First-principles data

BaVO<sub>2</sub>H [No. 123] by N12 => magnetic moment per atom 0.00 Bohr magnetons per atom
Nd<sub>2</sub>ScNO<sub>3</sub> [No. 107] by GGA-PBEsol => magnetic moment per atom 0.86 Bohr magnetons per atom
HfCo<sub>2</sub>Sn [No. 225], constrained to the TiCo<sub>2</sub>Sn lattice by GGA-PBEsol => magnetic moment per atom 0.44 Bohr magnetons per atom [observed: unstrained HfCo2Sn (Fm-3m): saturation moment per atom = 0.388 μB (at 4.2 or 5 K)]
monoclinic perovskite bismuth manganite [No. 15], AFM, alternating (100) planes by AM05 => magnetic moment per atom 0.20 Bohr magnetons per atom [observed: BiMnO3 (monoclinic distorted perovskite, C2/c): saturation moment per atom = 0.72 μB (ceramic, 5 K, magnetometry)]
Ti<sub>3</sub>MoCo<sub>2</sub> [No. 164] by BEEF-vdW => magnetic moment per atom 0.05 Bohr magnetons per atom
Hf<sub>3</sub>FeRh<sub>2</sub> [No. 123], under biaxial strain of -1.2% in the (001) plane by PBEsol+SOC (remark: doubtful) => magnetic moment per atom 0.13 Bohr magnetons per atom
V<sub>3</sub>CoAl<sub>2</sub>B [No. 227] by GGA-PBE => magnetic moment per atom 0.00 Bohr magnetons per atom
Cs<sub>2</sub>KVBr<sub>6</sub> [No. 225], ferromagnetic by PBEsol+SOC => magnetic moment per atom 0.20 Bohr magnetons per atom
cuprous ferrite (CuFeO<sub>2</sub>) [No. 194], AFM ↑↓↑↓ by MN15-L => magnetic moment per atom 0.00 Bohr magnetons per atom [observed: CuFeO2 (delafossite, rhombohedral, R-3m): saturation moment per atom = 1.25 μB (powder, in a saturating field, 8 K, pulsed-field magnetization)]
CrAlF<sub>6</sub> [No. 123], P4/mmm ordering, 33% unlike pairs by HLE17 => magnetic moment per atom 0.37 Bohr magnetons per atom
Hf<sub>3</sub>VNi<sub>4</sub> [No. 123] by r²SCAN => magnetic moment per atom 0.30 Bohr magnetons per atom
CoRuBr<sub>6</sub> [No. 12] by rev-vdW-DF2 => magnetic moment per atom 0.36 Bohr magnetons per atom
Fe<sub>4</sub>Pt<sub>2</sub>Au<sub>3</sub> [No. 44] by GGA-PBEsol => magnetic moment per atom 1.33 Bohr magnetons per atom
NiPbF<sub>6</sub> [No. 148] by r²SCAN => magnetic moment per atom 0.25 Bohr magnetons per atom
MnHg3Se4 [P-43m] by N12 => magnetic moment per atom 0.62 Bohr magnetons per atom
BaCu<sub>3</sub>O<sub>4</sub> [No. 65], [001] axis strained uniaxially by +2.25% by r2SCAN-L (remark: doubtful) => magnetic moment per atom 0.12 Bohr magnetons per atom
MnFePtPd [No. 44] by GGA-PBEsol => magnetic moment per atom 0.00 Bohr magnetons per atom
CoNi<sub>3</sub> [No. 187], under biaxial strain of +1.5% in the (0001) plane by N12 => magnetic moment per atom 0.83 Bohr magnetons per atom [observed: unstrained CoNi3 (alloy, Fm-3m): saturation moment per atom = 0.9625 μB (magnetic induction)]
HoCoC [P42/mmc], at 2.5 GPa by rMS-RPBEl => magnetic moment per atom 1.54 Bohr magnetons per atom
FeCo2Rh [I4/mmm] by r²SCAN => magnetic moment per atom 1.92 Bohr magnetons per atom
iron trifluoride (FeF<sub>3</sub>) [No. 221], up-up-down-down magnetic structure by GGA-PBEsol => magnetic moment per atom 0.00 Bohr magnetons per atom
AgTlVF6 [F-43m], -1.5% biaxial strain in the (111) plane by GGA-PBEsol => magnetic moment per atom 0.11 Bohr magnetons per atom
Hf<sub>2</sub>ZrVN<sub>4</sub> [No. 47], under 12 GPa pressure by HISS => magnetic moment per atom 0.26 Bohr magnetons per atom
nickel(II) titanate (NiTiO<sub>3</sub>) [No. 155] by mBEEF (remark: not the ground state) => magnetic moment per atom 0.40 Bohr magnetons per atom [observed: NiTiO3 (R-3): saturation moment per atom = 0.446 μB (in a saturating field, 1.5 K, pulsed-field magnetisation)]
Na2MnSnTe4 [P-4] by HSE06 => magnetic moment per atom 0.00 Bohr magnetons per atom
Mn<sub>2</sub>Ir [No. 227] by optB88-vdW => magnetic moment per atom 0.57 Bohr magnetons per atom
Ni<sub>4</sub>In [No. 74] by LDA => magnetic moment per atom 0.15 Bohr magnetons per atom
Pu<sub>3</sub>Sn [No. 99] by r²SCAN => magnetic moment per atom 0.00 Bohr magnetons per atom
VZr<sub>3</sub>Se<sub>5</sub>Te<sub>3</sub> [No. 156] by HSE06 => magnetic moment per atom 0.12 Bohr magnetons per atom
Fe7GaN2 [P4/mmm] by HSE06 => magnetic moment per atom 1.75 Bohr magnetons per atom
Ir<sub>2</sub>Pt<sub>3</sub>Ni<sub>2</sub> [No. 160], constrained to the Co<sub>2</sub>Pt<sub>3</sub>Ni<sub>2</sub> lattice by GGA-PBEsol => magnetic moment per atom 0.08 Bohr magnetons per atom
IrCo<sub>3</sub>Ni [No. 44], under biaxial strain of -2% in the (010) plane by GGA-PBEsol => magnetic moment per atom 0.00 Bohr magnetons per atom